Simulation summary

compound, space group, functional, atomic volume [Å³ per atom], lab value
LaScSe3, Cmcm, r2SCANh, 25.3, -
InP2RbZn, C2/m, r²SCAN, 25.2, -
CdCsSe3Y, Cmcm, r2SCAN+rVV10, 31.1, "volume = 30.91 Å³/atom (153 K, diffraction)"
L10-ordered AuFe, -, r²SCAN, 15.1, -
FeRu2Ta, Fm-3m, r²SCAN, 14.5, -
FeLiO4Sn, Pmc21, r2SCAN+U, 11.0, -
CaCoGe2, Cmcm, r²SCAN, 18.1, -
Pb2InBr5, I4/mcm, r2SCAN+rVV10, 30.6, -